{"formula": "CoFeSi", "case": "(010) slab, thickness: approx. 7 Å", "xc": "hybrid DFT (HSE06)", "computed E_gap [eV]": 0.00}
{"formula": "Sn3In2S7", "sg": "P2_1/m", "case": "neutral Sn vacancy (site 1 of 3), 48-atom cell, μi = μi(pure element)", "xc": "MACE-MPA-0 (machine-learned potential)", "formation energy [eV]": 1.15}
{"formula": "Cu4CaP2", "sg": "R-3m", "case": "substitutional O impurity at the P site, 1/8 substitution", "xc": "DFT (r2SCAN)", "electronic DOS in a window of about ±0.4 eV centered on the Fermi energy [states/eV per atom]": 0.197}
{"formula": "MnNiCu2", "sg": "I4/mmm", "xc": "DFT (r2SCAN)", "remark": "doubtful: it includes the strain energy of another functional's geometry", "E_f [eV/atom]": -0.08}
{"formula": "Ga4Pd2PtBa", "sg": "R-3m", "xc": "GAM", "electronic DOS in a window of about ±0.4 eV centered on the Fermi energy [states/eV per atom]": 0.430}
{"formula": "Cs2GeBr5I", "sg": "I4mm", "xc": "DFT (LDA)", "remark": "doubtful: it includes the strain energy of another functional's geometry", "E_f [eV/atom]": -1.37}
{"formula": "ordered In0.5Al0.5P", "sg": "I-42d", "case": "(110) surface, slab thickness = 4.0 Å", "xc": "GW (G₀W₀@r2SCAN)", "computed E_gap [eV]": 3.66, "lab value": "In0.5Al0.5P (alloy, F-43m): smallest direct gap 2.69 eV (film, 5 K)"}
{"formula": "monoclinic ZrO2", "sg": "P21/c", "case": "(110) surface, 10.9 Å film", "xc": "DFT (LDA)", "valence band maximum below the vacuum level [eV]": 6.24}
{"formula": "Cu2O", "sg": "Cmcm", "case": "(100) surface, slab thickness = 3.7 Å", "xc": "vdW-DF3-opt2", "electron affinity [eV]": 4.43, "lab value": "Cu2O (cuprite, Pn-3m): electron affinity 3.2 eV"}
{"formula": "AlNiHf4", "sg": "I422", "xc": "LAK", "electronic DOS in a window of about ±0.4 eV centered on the Fermi energy [states/eV per atom]": 1.006}
{"formula": "Sc3GeN", "sg": "P4/mbm", "case": "(100) surface, slab thickness = 12.2 Å", "xc": "r2SCAN+SOC", "workfunction [eV]": 2.62}
{"formula": "Ge3SSeTe", "sg": "Cm", "case": "(010) surface, slab thickness = 4.0 Å", "xc": "DFT (PBEsol)", "valence band maximum below the vacuum level [eV]": 4.91}
{"formula": "Al2CuIr", "sg": "Cmme", "case": "substitutional Sb impurity at the Ir site, 1/8 substitution", "xc": "DFT (r2SCAN)", "lattice constant a [Å]": 5.216, "cell parameter along the b axis [Å]": 7.908, "lattice parameter c [Å]": 5.353, "average nearest-neighbor distance at the 14-coordinate dopant site [Å]": 2.909, "relative change in volume per atom [%]": 3.809}
{"formula": "Al3AgTi2", "sg": "Cmmm", "case": "(010) surface, slab thickness = 18.6 Å", "xc": "DFT (r2SCAN)", "workfunction [eV]": 4.22}
{"formula": "Ta3AlC2", "sg": "P63/mmc", "case": "Ti substituting for Ta (3-fold site), 1 in 24", "xc": "DFT (r2SCAN)", "electronic DOS in a window of about ±0.4 eV centered on the Fermi energy [states/eV per atom]": 0.221}
{"formula": "Lu3Ru2Ge3", "sg": "Cmcm", "case": "(110) surface, 7.8 Å film", "xc": "DFT (r2SCAN)", "⟨dNN⟩ [Å]": 2.558, "film thickness (nucleus to nucleus) [Å]": 6.876, "shortest interatomic distance [Å]": 2.396}